Computed values

Calculations on W [P6$_{3}$/mmc] with DFT (PBE) yield a density of 18.50 g/cm³, a mean distance to the nearest neighbour of 2.776 Å, a lattice constant a of 2.776 Å, a lattice constant c of 4.946 Å and a mean distance from the W site to its 12 nearest neighbours of 2.862 Å. As measured, W (cubic, Im-3m) has a density of 19.3 g/cm³. Calculations on HfC [P63/mmc] with DFT (PBE) yield a density of 11.92 g/cm³, a mean distance to the nearest neighbour of 2.371 Å, a lattice constant a of 3.263 Å, a lattice constant c of 5.759 Å and a mean distance from the C site to its 6 nearest neighbours of 2.371 Å. Experimentally, HfC (cubic, Fm-3m) has a density of 12.76 g/cm³ (theoretical density). Calculations on SiPd [I-4m2] with DFT (PBEsol) yield a density of 7.353 g/cm³, a mean distance to the nearest neighbour of 2.480 Å, a lattice constant a of 4.779 Å, a lattice constant c of 2.659 Å and a mean distance from the Pd site to its 6 nearest neighbours of 2.540 Å. As measured, SiPd (MnP type, Pnma) has a density of 7.693 g/cm³ (X-ray density). With DFT (PBEsol), we obtain for ReW$_{3}$ [Pm$\bar{3}$n] (under biaxial strain of -1.5% in the (001) plane) a density of 20.04 g/cm³, a mean distance to the nearest neighbour of 2.547 Å, a shortest distance from W to its first shell of neighbours of 2.457 Å, a longest distance from W to its first shell of neighbours of 3.066 Å and a strain normal to the (001) plane of 0.976 %. With DFT (PBEsol), we obtain for Zr$_{2}$AlAuO$_{6}$ [Pmm2] a density of 5.999 g/cm³, a mean distance to the nearest neighbour of 1.905 Å, a lattice constant a of 3.772 Å, a lattice constant b of 9.315 Å, a lattice constant c of 3.958 Å and a mean distance from the Al site to its 6 nearest neighbours of 2.270 Å. Calculations on CuAu-I ordered In$_{0.5}$Ga$_{0.5}$As with DFT (PBE) yield a density of 5.213 g/cm³, a mean distance to the nearest neighbour of 2.556 Å, a lattice constant a of 4.216 Å, a lattice constant c of 5.993 Å and a shortest distance from Ga to another atom of 2.525 Å. Calculations on rock salt CdSe with DFT (PBEsol) yield a density of 7.101 g/cm³, a mean distance to the nearest neighbour of 2.818 Å, a lattice constant a of 5.636 Å and a shortest distance from Cd to another atom of 2.818 Å. Measurements on CdSe (P63mc) find a density of 5.74 g/cm³ (300 K). Calculations on CaH2 [Fm-3m] with DFT (PBEsol) yield a density of 1.812 g/cm³, a mean distance to the nearest neighbour of 2.322 Å, a lattice constant a of 5.363 Å and a mean distance from the H site to its 4 nearest neighbours of 2.322 Å. Experiment gives CaH2 (orthorhombic, Pnma) a density of 1.902 g/cm³. Calculations on NbCo2Al [P4/mmm] with DFT (PBEsol) yield a density of 7.716 g/cm³, a mean distance to the nearest neighbour of 2.552 Å, a lattice constant a of 4.200 Å, a lattice constant c of 2.900 Å and a mean distance from the Nb site to its 8 nearest neighbours of 2.552 Å. Calculations on CaTe [P6$_{3}$/mmc] with DFT (PBEsol) yield a density of 4.417 g/cm³, a mean distance to the nearest neighbour of 3.161 Å, a lattice constant a of 4.391 Å, a lattice constant c of 7.553 Å and a mean distance from the Ca site to its 8 nearest neighbours of 3.315 Å. In experiments on CaTe (B1, Fm-3m), the density is 4.33 g/cm³. With DFT (PBEsol), we obtain for HfPbBa$_{2}$O$_{6}$ [P4/mmm] a density of 8.385 g/cm³, a mean distance to the nearest neighbour of 2.263 Å, a lattice constant a of 4.219 Å, a lattice constant c of 8.415 Å and a mean distance from the Pb site to its 6 nearest neighbours of 2.126 Å. With DFT-LDA, we obtain for HfSiO$_{4}$ [Cmmm] a density of 7.555 g/cm³, a mean distance to the nearest neighbour of 1.836 Å, a lattice constant a of 6.294 Å, a lattice constant b of 6.456 Å, a lattice constant c of 2.927 Å and a mean distance from the Hf site to its 6 nearest neighbours of 2.037 Å. As measured, HfSiO4 (tetragonal, I41/amd) has a density of 7 g/cm³ (298 K). Calculations on CsCl-type NiSi with DFT (PBEsol) yield a density of 6.519 g/cm³, a mean distance to the nearest neighbour of 2.430 Å, a lattice constant a of 2.806 Å and a mean distance from the Si site to its 8 nearest neighbours of 2.430 Å. In experiments on NiSi (Pnma), the density is 5.92 g/cm³. Calculations on wurtzite GaAs [P6$_{3}$mc] with DFT (PBEsol) (remark: doubtful) yield a density of 5.293 g/cm³. When GaAs (cubic, F-43m) is measured, the density is 5.32 g/cm³ (298 K). Calculations on TaBiBa$_{2}$O$_{6}$ [R$\bar{3}$] with DFT (PBEsol) yield a density of 8.058 g/cm³, a mean distance to the nearest neighbour of 2.174 Å, a lattice constant a of 6.088 Å, a lattice constant c of 14.65 Å and a shortest distance from Bi to another atom of 2.337 Å. Calculations on ordered Hf$_{0.6}$Zr$_{0.4}$N [R$\bar{3}$m] with DFT (PBEsol) yield a density of 11.35 g/cm³, a mean distance to the nearest neighbour of 2.240 Å, a lattice constant a of 3.192 Å, a lattice constant c of 39.19 Å and a mean distance from the Zr site to its 6 nearest neighbours of 2.294 Å. Calculations on CsCl-type ZrCu (+1% [110] uniaxial strain) with DFT (PBEsol) yield a density of 7.651 g/cm³, a mean distance to the nearest neighbour of 2.788 Å, a shortest distance from Zr to its first shell of neighbours of 2.788 Å, a longest distance from Zr to its first shell of neighbours of 2.801 Å and a mean transverse strain of -0.416 %. In the lab, unstrained ZrCu (amorphous) shows a density of 7.3 g/cm³ (melt-spun metallic glass ribbon). Calculations on FeCoCTe [Pmn2$_{1}$] with DFT (PBEsol) yield a density of 8.000 g/cm³, a mean distance to the nearest neighbour of 1.958 Å, a lattice constant a of 3.581 Å, a lattice constant b of 6.028 Å, a lattice constant c of 4.892 Å and a mean distance from the Co site to its 3 nearest neighbours of 1.878 Å. Calculations on ordered In$_{0.5}$Al$_{0.5}$Sb [R3m] with DFT-LDA yield a density of 5.137 g/cm³, a mean distance to the nearest neighbour of 2.687 Å, a lattice constant a of 4.449 Å, a lattice constant c of 21.79 Å and a mean distance from the Al site to its 4 nearest neighbours of 2.683 Å. Calculations on NbTlO$_{4}$ [Cmmm] with DFT (PBEsol) yield a density of 7.596 g/cm³, a mean distance to the nearest neighbour of 2.015 Å, a lattice constant a of 6.928 Å, a lattice constant b of 7.213 Å, a lattice constant c of 3.161 Å and a mean distance from the Tl site to its 6 nearest neighbours of 2.241 Å. Calculations on NaYSe2 [R-3m] with DFT (PBE) yield a density of 4.303 g/cm³, a mean distance to the nearest neighbour of 2.924 Å, a lattice constant a of 4.143 Å, a lattice constant c of 21.01 Å and a mean distance from the Y site to its 6 nearest neighbours of 2.881 Å. In the lab, it shows a = 4.118, c = 20.82 Å (NaFeO2 type). With DFT (PBEsol), we obtain for SnPbSi [Cm] a density of 6.317 g/cm³, a mean distance to the nearest neighbour of 2.548 Å, a lattice constant a of 14.67 Å, a lattice constant b of 4.408 Å, a lattice constant c of 6.360 Å and a β of the conventional cell of 115.2 °. Calculations on YAsSe$_{2}$Te$_{2}$ [P$\bar{6}$m2] with PBE+D3(BJ) yield a density of 5.928 g/cm³, a mean distance to the nearest neighbour of 2.870 Å, a lattice constant a of 4.025 Å, a lattice constant c of 11.52 Å and a mean distance from the Y site to its 6 nearest neighbours of 2.841 Å. With DFT-LDA, we obtain for MgBe2As2 [P-3m1] a density of 4.162 g/cm³, a mean distance to the nearest neighbour of 2.363 Å, a lattice constant a of 3.737 Å, a lattice constant c of 6.341 Å and a mean distance from the As site to its 4 nearest neighbours of 2.278 Å. In the lab, MgBe2As2 (P-3m1) shows a = 3.781 Å (Guinier powder X-ray diffraction). With r2SCAN meta-GGA, we obtain for MnCdS$_{2}$ [Cm] a density of 4.088 g/cm³, a mean distance to the nearest neighbour of 2.444 Å, a lattice constant a of 6.980 Å, a lattice constant b of 4.067 Å, a lattice constant c of 7.017 Å and a β of the conventional cell of 109.3 °. Calculations on Sn$_{3}$CaBa$_{2}$O$_{9}$ [Cmmm] with DFT (PBEsol) yield a density of 6.608 g/cm³, a mean distance to the nearest neighbour of 2.199 Å, a lattice constant a of 5.789 Å, a lattice constant b of 17.31 Å, a lattice constant c of 4.086 Å and a mean distance from the Sn site to its 6 nearest neighbours of 2.044 Å. Calculations on W$_{3}$Ag$_{2}$O$_{9}$ [P$\bar{3}$m1] with DFT (PBEsol) yield a density of 8.734 g/cm³, a mean distance to the nearest neighbour of 2.041 Å, a lattice constant a of 5.470 Å, a lattice constant c of 6.686 Å and a mean distance from the Ag site to its 12 nearest neighbours of 2.731 Å. With DFT (PBE), we obtain for Ca3SrS [Pm-3m] a density of 2.125 g/cm³, a mean distance to the nearest neighbour of 3.099 Å, a lattice constant a of 5.723 Å and a mean distance from the Sr site to its 12 nearest neighbours of 4.047 Å. Calculations on GeSb2Te4 [I-4m2] with DFT (PBEsol) yield a density of 6.391 g/cm³, a mean distance to the nearest neighbour of 2.966 Å, a lattice constant a of 6.018 Å, a lattice constant c of 11.86 Å and a mean distance from the Te site to its first shell of neighbours of 3.005 Å. In the lab, GeSb2Te4 (stable, layered, R-3m) shows a density of 6.467 g/cm³ (calculated from lattice parameters). Calculations on Pb2Si [Imm2] with r2SCAN meta-GGA yield a density of 7.308 g/cm³, a mean distance to the nearest neighbour of 2.739 Å, a lattice constant a of 4.500 Å, a lattice constant b of 13.66 Å, a lattice constant c of 6.544 Å and a mean distance from the Pb site to its 4 nearest neighbours of 2.846 Å. Calculations on W$_{2}$TeO$_{9}$ [Imma] (Imma-ordered, unlike-pair fraction 67%) with DFT (PBE) yield a density of 5.845 g/cm³, a mean distance to the nearest neighbour of 1.905 Å, a lattice constant a of 7.650 Å, a lattice constant b of 12.85 Å and a lattice constant c of 7.394 Å. Calculations on TiCoLi$_{2}$O$_{4}$ [P1] (Cm-type ordering) with DFT (PBE) yield a density of 4.246 g/cm³ and a mean distance to the nearest neighbour of 1.987 Å.